DFT results

MnN (I4/mmm) was studied in MACE-MPA-0 (machine-learned potential), where its volume equals 9.1 Å³ per atom.
Within r2SCAN, ordered In₀.₂₅Al₀.₇₅P₀.₂₅As₀.₇₅ (Pmm2) (under uniaxial strain of -2% in the [010] direction) is found to have a volume of 23.3 Å³ per atom.
Cl₄Cs₂F₂Ge (I4/mmm) (at 4 GPa) was studied in optB88-vdW, where its volume equals 23.1 Å³ per atom.
Within r2SCAN, CuGaRhTi (F-43m) is found to have a volume of 13.8 Å³ per atom.
Within PBEsol, CaGeN (P4/nmm) (under uniaxial strain of +2% in the [001] direction) is found to have a volume of 15.8 Å³ per atom.
Fe₄MgV (F-43m) was studied in PET-OMat-S (machine-learned potential), where its volume equals 12.7 Å³ per atom.
F₄KLa (P4/mmm) was studied in AM05, where its volume equals 17.2 Å³ per atom.
cuprite (Cu₂O) (under uniaxial strain of +0.75% in the [111] direction) was studied in r2SCAN, where its volume equals 12.8 Å³ per atom. As measured, unstrained Cu2O (Pn-3m) has a volume of 12.96 Å³/atom (diffraction).
CSi₅ (I-4m2) was studied in mBEEF, where its volume equals 16.3 Å³ per atom.
Within PBEsol, BiMg₄N₆Sb (Cm) is found to have a volume of 14.0 Å³ per atom.
Within PET-MAD-S 1.6 (machine-learned potential), ordered Hf₀.₅Zr₀.₅O₂ (Cmmm) is found to have a volume of 12.7 Å³ per atom.
Co₃Fe₂Mn (P4/mmm) (-2.4% biaxial strain parallel to (110)) was studied in HISS, where its volume equals 11.6 Å³ per atom.